Compound & Symmetry & System & Functional & Remark & Result & measured \\
\hline
rhombohedral potassium niobate & R3m, no. 160 & (0001) plane strained biaxially by -2.25%, remaining dimensions unchanged & PBEsol & - & energy relative to the unstrained cell 16.00 meV/atom; mean in-plane stress, positive in tension -9.099 GPa & - \\
Heusler ScPd2Sn & Fm-3m & - & LDA & - & elastic constant C44 71.32 GPa; Poisson's ratio (Hill average) 0.392 & - \\
ilmenite-type zinc metasilicate & - & - & HSE06@PBE & - & calculated band gap 5.9 eV & - \\
hexagonal VNbN₂ & P-6m2, no. 187 & constrained to the HfNbN₂ lattice & PBEsol & - & mean distance to the nearest neighbour 2.206 Å; mean distance from the V site to its 6 nearest neighbours 2.189 Å & - \\
delafossite copper gallium oxide & - & - & r2SCAN & - & formation energy -1.5 eV per atom & - \\
cubic ordered Al₀.₇₅In₀.₂₅Sb & P-43m, no. 215 & - & PBE & - & hole mass (harmonic mean over directions) 0.126 m_e; energy of mixing from AlSb and InSb in the F-43m structure 8.753 meV/atom & - \\
tetragonal TiSi₂C₃ & I-4m2, no. 119 & ε_biax = +1% in the (001) plane & PBE & - & calculated smallest direct gap 0.857 eV & - \\
wurtzite Si₀.₅Ge₀.₅ & P6₃mc, no. 186 & ε_biax = +3.6% in the (0001) plane & PBE & - & volume 23 Å³ per atom & - \\
trigonal BeZn₂S₃ & P3m1, no. 156 & - & GLLB-SC & - & electron effective mass 0.25 electron masses & - \\
rhombohedral InBAs₂ & R3m, no. 160 & constrained to the GaBAs₂ lattice & PBE & - & calculated band gap 0.0 eV & - \\
AlNbRu2 & P4/mmm & - & MACE-MPA-0 (machine-learned potential) & - & volume 15 Å³ per atom & AlNbRu2 (Fm-3m): volume = 14.43 Å³/atom (diffraction) \\
rhombohedral Sb & R-3m & - & PBEsol & doubtful & density of states within about 0.2 eV of the Fermi level 0.087 states/eV per atom & - \\
trigonal WMoCSi & P3m1, no. 156 & - & MACE-MPA-0 (machine-learned potential) & - & bulk modulus 232 GPa & - \\
anti-CdI2-type silver oxide & - & - & RPBE & - & calculated band gap 0.0 eV & Ag2O (Pn-3m): band gap = 1.2 eV (300 K) \\
cubic ordered Mg₀.₇₅Zn₀.₂₅O & Pm-3m, no. 221 & (001) plane strained biaxially by -3%, remaining dimensions unchanged & PET-MAD-S 1.6 (machine-learned potential) & - & energy relative to the unstrained cell 22.75 meV/atom; mean in-plane stress, positive in tension -14.22 GPa & - \\
cubic Cs₂AgYCl₆ & Fm-3m, no. 225 & - & optB88-vdW & - & calculated band gap 3.8 eV & - \\